DFT results

- ordered Ge0.125Si0.875 (Pmm2), at 3 gigapascals: rSCAN atomic volume 20 A^3/atom
- ordered NiGe0.375Si0.625 (Cm): PBEsol atomic volume 12 A^3/atom
- AlBCO, 2D sheet: SevenNet-l3i5 (machine-learned potential) lowest optical-branch frequency at the BZ center (negative for an imaginary mode) 60.32 cm^-1
- InAlPAs (P3m1): PET-MAD-S 1.6 (machine-learned potential) atomic volume 24 A^3/atom
- CsInCl4 (P42/nmc), -2.25% biaxial strain in the (001) plane, other dimensions held: PBEsol (remark: doubtful) harmonic mean of the directional hole effective masses 1.647 m_0
- Cd2Be3S4Te (R3m): PET-OMat-S (machine-learned potential) formation energy from the elements -0.6 eV per atom
- AgAl (R-3m), +0.8% uniaxial deformation along [0001]: PBE density of electronic states g(E) within roughly 0.2 eV on either side of the Fermi level 0.334 states/eV per atom, ⟨vF⟩ 10.23 10⁵ m/s, energy relative to the unstrained structure 0.549 meV atom⁻¹, stress along the uniaxial loading direction (positive for tension) 1.131 GPa
- FeCo2 (R3m): PBEsol lattice parameter a 4.559 Å, lattice constant c 11.03 Å, volumetric mass density 8.721 g/cm³, ⟨dNN⟩ 2.387 Å, minimum first-shell distance around Fe 2.258 Å, longest Fe–X distance (X = first-shell neighbor) 2.788 Å
- Li2LuBiS4 (C2/m): LAK formation energy from the elements -1.5 eV per atom
- PtPb3Se2Te2 (Pm): r2SCAN atomic volume 31 A^3/atom
- trigonal Se (P3221), -2.25% uniaxial deformation along [11-20]: rev-vdW-DF2 (remark: doubtful: it relaxed to a cell whose proportions differ from the given one's by over 8%) electron band mass 0.09 m_0
- Sb3GaPAs3 (Pmm2): r2SCAN density of electronic states g(E) within roughly 0.2 eV on either side of the Fermi level 0.195 states/eV per atom
- Sn3SSe5 (P3m1), -3% uniaxial strain along [0001]: r2SCAN+rVV10 calculated band gap 0.5 eV [experimental value: unstrained Sn3SSe5 (alloy, P-3m1): optical gap = 1.41 eV (300 K, piezoreflectance)]
- Pb2SrInO6 (Fm-3m): PBEsol formation energy from the elements -0.9 eV per atom
- ordered GaP0.5As0.5 (P3m1), at the lattice parameters of Al2PAs: r2SCAN harmonic mean of the directional hole effective masses 0.182 m_0
- rock-salt VC (Fm-3m): PBE N(EF) 0.577 states/eV per atom, ⟨vF⟩ 4.610 10⁵ m/s
- PbSrHf2O6 (Fm-3m), at the lattice parameters of PbSrTi2O6: LDA (remark: without LO-TO splitting) highest Γ-point phonon frequency 1107 cm^-1
- CsCl (Pm-3m), (110) in-plane biaxial strain of -3%: MS2 (remark: without LO-TO splitting) highest Γ-point phonon frequency 121 cm^-1 [experimental value: CsCl (Pm-3m): highest zone-centre phonon = 101 cm⁻¹ (film, far-infrared transmission)]
- GaNbS4 (R-3m): PBEsol atomic volume 19 A^3/atom
- NiPtCuAl (F-43m): PBE density of electronic states g(E) within roughly 0.2 eV on either side of the Fermi level 0.504 states/eV per atom, ⟨vF⟩ 6.368 10⁵ m/s
- HfZrV2O8 (Pm): PBE density of electronic states g(E) within roughly 0.4 eV on either side of the Fermi level 0.188 states/eV per atom, electron spin polarization in an energy window around EF 89.50 %, maximum local spin moment 1.150 Bohr magnetons
- CsRbSr2Cl6 (Amm2): BLYP calculated band gap 5.3 eV
- TlI (Fm-3m): r2SCAN+rVV10 incompressibility 18 GPa [experimental value: TlI (Cmcm): bulk modulus = 17.1 GPa]
- ordered Ta0.2Nb0.8P (R-3m): PBE volumetric mass density 7.168 g/cm³, ⟨dNN⟩ 2.507 Å, lattice parameter a 3.609 Å, lattice constant c 43.60 Å, ⟨dNN⟩ (P site, 6-fold coordination) 2.542 Å
- ordered GeSe0.5Te0.5, 2D sheet, in-plane uniaxial ε = +2%, ⊥ shortest lattice translation: r2SCAN+rVV10 ionization potential 4.3 eV
- ZnCuIn4O8 (F-43m): MACE-MPA-0 (machine-learned potential) longitudinal wave speed cL in a polycrystal 5.430 km/s, transverse elastic wave velocity in the polycrystal 2.799 km/s, Debye characteristic temperature from elastic data 394.7 K
- Si2GeSn (P3m1), +1% uniaxial strain along [0001]: GFN1-xTB (tight binding) energy relative to the unstrained structure 0.914 meV atom⁻¹, stress along the uniaxial loading direction (positive for tension) 1.130 GPa
- AuGaSe2 (R3m): PBE (remark: doubtful) lattice constant c 20.17 Å
- wurtzite ZnTe: LDA atomic volume 27 A^3/atom [experimental value: volume = 27.59 Å³/atom (diffraction)]
- Ti5Al2C3 (R-3m): PBE formation energy from the elements -0.8 eV per atom
- WHfS2Se2 (P-6m2): r2SCAN density of electronic states g(E) within roughly 0.2 eV on either side of the Fermi level 0.100 states/eV per atom
- anatase TiO2 (I41/amd), (001) in-plane biaxial strain of +1.5%: PBEsol lowest optical-branch frequency at the BZ center (negative for an imaginary mode) 110.5 cm^-1, mean electronic dielectric constant ε∞ 6.770, static refractive index n(0) averaged over directions 2.602, birefringence n∥ − n⊥ relative to the optic axis -0.099 [experimental value: unstrained TiO2 (anatase, I41/amd): electronic permittivity = 6.25 (single crystal, from square of refractive index), refractive index = 2.55 (powder), size of the birefringence = 0.073 (at 589 nm)]